First-principles data

TiSiO₄ [Cmmm]; HSE06; calculated band gap 2.52 eV
SnGeSeS3 [P1], -0.5% uniaxial strain along [001]; r2SCANh; calculated band gap 2.81 eV
ZrTaC [P3m1]; PBEsol; calculated band gap 0.00 eV
HfSi₅C₆ [P3m1]; HSE06; calculated band gap 1.68 eV
La₂O₃ [P6/mmm], -2% biaxial strain in the (0001) plane; HSE06@PBE; calculated band gap 2.78 eV; vs lab value: unstrained La2O3 (P-3m1): band gap 6.0 eV (approximate)
GaAl₂PAs₂ [I4̄m2]; PBE0@PBE; calculated band gap 2.68 eV
CdCuO₂ [R3m], +1% uniaxial strain along [0001], other dimensions held; SCAN; calculated band gap 0.00 eV
InGa3O6 [Cm], +0.5% biaxial strain in the (010) plane; HSE06@PBE; calculated band gap 3.19 eV; vs lab value: In0.5Ga1.5O3 (alloy, monoclinic beta-Ga2O3 type (dominant), C2/m): band gap 4.55 eV (film)
LuF₃ [P3̄c1], +2.4% uniaxial strain along [0001]; HSE06@PBE; calculated band gap 10.68 eV
Rb₃NbO₈ [I4̄2m]; HSE06@PBE; calculated band gap 5.13 eV
ordered In₀.₅Al₀.₅P [P4̄m2]; r2SCAN; calculated band gap 1.92 eV; vs lab value: In0.5Al0.5P (alloy, F-43m): smallest direct gap 2.69 eV (film, 5 K)
Cd₅ZnO₆ [P3̄m1]; PBEsol+D3; calculated band gap 0.00 eV; vs lab value: Cd5ZnO6 (alloy, Fm-3m): optical gap 2.88 eV (film, optical absorption)
Y2GeSnO7 [Cm], -1.5% biaxial strain in the (010) plane; HSE06@PBE; calculated band gap 5.08 eV
MnZnSe₂ [Cm]; PBEsol; calculated band gap 0.97 eV
Li₂SrTaNbO₇ [P4/nmm]; PBE; calculated band gap 1.57 eV
ordered Bi₂Te₀.₅Se₂.₅, sheet; PBE0@PBE; calculated band gap 1.93 eV
TiCoBi [F4̄3m], on the lattice of ZrCoBi; r2SCANh; calculated band gap 1.29 eV
Mn₂NiO₃ [P3̄m1]; optB88-vdW; calculated band gap 0.73 eV
GaAl₂B₃N₆ [P6̄m2]; rVV10; calculated band gap 0.88 eV
α-MgSO₄, +1.8% shear strain between [010] and [100]; PBE; calculated band gap 5.51 eV
Ge₅Sn [P2/m], +2.4% biaxial strain in the (001) plane; PBEsol; calculated band gap 0.00 eV
VMoCl₆ [P3̄1m]; RPBE; calculated band gap 0.00 eV
NbWS4, sheet, +3.6% biaxial strain in its plane; RPBE; calculated band gap 0.00 eV
ZrMoSn2S4Se4 [P3m1]; LDA (VWN); calculated band gap 0.00 eV